First-principles data

crystal & space group & case & method & remark & result & observed \\
\hline
RuCuAl$_{4}$ (100) surface & P2$_{1}$/m & 8.2 Å slab & PBEsol & - & surface energy 1.57 J/m2 & - \\
NbP (11-20) surface & P-6m2 & 6.6 Å slab & PBEsol & - & surface energy 2.60 J/m2 & - \\
B1 RbH & - & $\mathrm{Va_{Rb}}^{0}$, 32-atom simulation cell, H-rich chemical potentials & PBEsol & - & defect formation energy 2.48 eV & - \\
NbWS3Te & P3m1 & - & rev-vdW-DF2 & doubtful & density of states within about 0.4 eV of the Fermi level 0.481 states/eV per atom & - \\
K$_{3}$NaTa$_{2}$Nb$_{2}$O$_{12}$ & P-4m2 & - & PBE & - & energy of formation -2.61 eV/atom & - \\
TiVO$_{4}$ (100) surface & P-42$_{1}$m & 9.2 Å slab & PBE & - & largest spin moment on one atom 1.406 μB & - \\
Sn4As3 & R-3m & (10-11) surface, 3.5 Å film & r2SCAN & doubtful & density of states within about 0.2 eV of the Fermi level 0.321 states/eV per atom & - \\
Sr2CoReO6 & I4/m & - & MACE-MPA-0 (machine-learned potential) & not the ground state & volume 12.9 Å³/atom & volume 12.30 Å³/atom (diffraction) \\
Al2SeS & P63mc & sheet, 1 layer & optB88-vdW & doubtful & hole mass (harmonic mean over directions) 2.540 m_e & - \\
LuAl$_{3}$ & P6$_{3}$/mmc & - & PBEsol & - & volume 18.1 Å³/atom & - \\
CaAl$_{2}$C$_{2}$ (110) surface & P2/m & 7.5 Å slab & RPBE & doubtful: it includes the strain energy of another functional's geometry & surface energy 0.52 J/m2 & - \\
alpha-PbO & - & free-standing 2D crystal, layer count 1 & r2SCAN & doubtful: it includes the strain energy of another functional's geometry & energy of formation -1.25 eV/atom & - \\
rock salt GaN & Fm-3m & - & PBE & - & lattice constant a 4.273 Å; density 7.128 g/cm³; mean distance to the nearest neighbour 2.137 Å; mean distance from Ga to its 6 nearest neighbours 2.137 Å & GaN (wurtzite, P63mc): density 6.15 g/cm³ (300 K) \\
In$_{4}$AlGaP$_{2}$As$_{4}$ & P1 & - & PBE0@PBE & - & calculated band gap 1.83 eV & - \\
AgPb & Pm-3m & $\mathrm{C_{i}}^{0}$, 32 atoms per supercell & LDA & - & density of states within about 0.4 eV of the Fermi level 0.405 states/eV per atom & - \\
Nb$_{3}$AsP$_{2}$ & Cm & - & PBE & - & density of states within about 0.4 eV of the Fermi level 0.268 states/eV per atom & - \\